At the PBEsol level, a 2D sheet of MoVS4 shows a lattice parameter a of 3.139 Å, a unit-cell edge length b of 5.450 Å, an average nearest-neighbour interatomic distance of 2.348 Å, a thickness excluding van der Waals radii of 3.057 Å, a distance from molybdenum to the closest atom in its first coordination shell of 2.380 Å and a maximum first-shell bond length around molybdenum of 2.385 Å. At the PBE+D3(BJ) level, AlCl3 (C2/m) (+1.2% (001) biaxial strain) shows a lattice parameter a of 6.013 Å, a unit-cell edge length b of 10.41 Å, a unit cell dimension c of 6.183 Å, a calculated density of 2.412 g/cm3, an average nearest-neighbour interatomic distance of 2.340 Å and a distance from chlorine to the closest atom in its first coordination shell of 2.339 Å. Experiment gives AlCl3 (C2/m) a = 5.914, b = 10.234, c = 6.148 Å (diffraction structure refinement, on the paper's own axes). Experiment gives unstrained AlCl3 (monoclinic, C2/m) a density of 2.48 g/cm³ (calculated from crystal structure). According to PBE, In2B3N3P2 (Cm) (at 5 GPa) has a lattice parameter a of 9.897 Å, a unit-cell edge length b of 3.206 Å, a unit cell dimension c of 7.885 Å, a calculated density of 5.276 g/cm3 and an average nearest-neighbour interatomic distance of 1.754 Å. According to PBE, Ti3Co2Ni2Si5 (Pmm2) (+3% (001) biaxial strain) has a lattice parameter a of 3.947 Å, a unit-cell edge length b of 4.015 Å, a unit cell dimension c of 11.07 Å, a calculated density of 4.915 g/cm3, an average nearest-neighbour interatomic distance of 2.389 Å and a distance from titanium to the closest atom in its first coordination shell of 2.376 Å.